Compound	Space group	Case	lab value	Theory	Remark	Result
lizardite-1T (Mg$_3$Si$_2$O$_5$(OH)$_4$)	-	-	Mg3Si2O5(OH)4 (chrysotile): Young's modulus 162 GPa (natural asbestos fibre)	r2SCAN	-	elastic shear modulus 34 GPa; elastic modulus (E) 88 GPa
V$_3$Te$_4$Se$_2$	C2/m, no. 12	-	-	r2SCAN+rVV10	-	cell volume per atom 24.4 A^3/atom
CoIr$_3$	I4/mmm, no. 139	-	-	PBEsol	-	maximum local moment m$_{max}$ 1.02 μ_B; μ$_{0M}$ 0.00 T; abs((N_↑ − N_↓)/(N_↑ + N_↓)) at E$_F$ 0.00 %; energy change from FM to the most stable non-FM ordering -4 meV per magnetic atom
Ruddlesden-Popper Ba2ZrO4	I4/mmm	-	-	the RPA on formation and cohesion (on r2SCAN's orbitals)	from hcp Zr	random-phase-approximation (RPA) formation energy -3.39 eV/atom
Ti2C	R-3m	(10-17) surface	-	r2SCAN	-	surface formation energy 2.16 J/m^2
Ba3SiO5	I4/mcm	gap: HSE06, wavelength: 589, thickness: 500	-	r2SCAN	-	calculated Kane energy parameter of the lowest vertical band-to-band transition 0.00 eV
AsTeBr(10-1) surface	C2/m, no. 12	-	-	r2SCAN+rVV10	-	surface formation energy 0.26 J/m^2
HgCd4S5	R3m	-	-	the RPA on the bulk modulus (on r2SCAN's orbitals)	-	B$_{RPA}$ 64.5 GPa
CaF2	Fm-3m	-	density 3.18 g/cm³ (natural), cohesive energy 1548 kJ/mol, or 5.348 eV per atom (298 K, enthalpy of atomization at 25 C)	r2SCAN	-	mass density 3.22 g/cm^3; energy relative to the most stable decomposition products -1359 meV atom⁻¹; cohesive energy (E$_{coh}$) 5.53 eV/atom
MnCo$_2$Ga$_3$	P4/mmm, no. 123	-	-	r2SCAN	-	magnetisation μ_0M computed with the r²SCAN functional 0.00 T
D022-TiGa$_3$	-	-	band gap 0 eV (tetragonal, a metal, no gap)	r2SCAN	-	calculated band gap E$_g$ 0.00 eV
orthorhombic bismuth chromite	-	-	BiCrO3 (monoclinic distorted perovskite, C2/c): band gap 1.4 eV (powder, soft X-ray emission and absorption)	HSE06	-	calculated band gap E$_g$ 3.30 eV
Al$_2$GeTe(110) surface	I-42d, no. 122	-	-	r2SCAN+rVV10	-	valence band maximum below the vacuum level 5.05 eV
Fe$_2$MnAl(110) surface	I4/mmm, no. 139	-	-	r2SCAN	-	surface formation energy 2.10 J/m^2
PbFCl-type zirconium oxysulfide	-	-	-	r2SCAN	-	calculated band gap E$_g$ 1.19 eV
Zr$_3$Te$_2$	I4/mmm, no. 139	-	-	r2SCAN	-	total magnetic moment per atom 0.00 Bohr magnetons per atom
KMn3O6	C2/m	-	-	r2SCAN+U	-	formation enthalpy -1.97 eV/atom
perovskite sodium uranate(V)	-	-	volume 14.11 Å³/atom (diffraction)	r2SCAN	-	cell volume per atom 14.1 A^3/atom
Zr$_6$Co$_7$Al$_{16}$	Fm-3m, no. 225	-	-	r2SCAN	-	formation enthalpy -0.57 eV/atom
Ta$_4$Fe$_2$N	Fd-3m, no. 227	-	-	r2SCAN	-	maximum local moment m$_{max}$ 2.37 μ_B; μ$_{0M}$ 0.54 T; abs((N_↑ − N_↓)/(N_↑ + N_↓)) at E$_F$ 4 %; energy change from FM to the most stable non-FM ordering 30 meV per magnetic atom
BaAg$_2$GeTe$_4$	I222, no. 23	-	-	derived from the RPA on the volume (on r2SCAN's orbitals)	-	RPA mass density 6.039 g/cm^3
MnNi$_6$Zn	P4/mmm, no. 123	-	-	r2SCAN	-	total magnetic moment per atom 0.83 Bohr magnetons per atom
MnSnF6	R-3	start: HSE06	-	spin-polarised G0W0@HSE06 (with r2SCAN+U's spin-orbit coupling added)	-	SOC-corrected G₀W₀ bandgap (HSE06 starting point) 6.80 eV; conduction-band-edge exchange splitting ΔE$_{ex}$ (G₀W₀/HSE06 + SOC) 0.00 eV; offset of the lowest unoccupied d level above the conduction band edge from HSE06-based G₀W₀ including spin-orbit coupling 4.18 eV
Ti$_5$TaCo$_4$	P4/mmm, no. 123	-	-	PBEsol+DMFT at 600 K with a fixed double counting	-	relative DMFT spectral weight of the magnetic ions at the poorer gap edge (taken as 0 for no gap or a gap set by a wide band) 0.00 %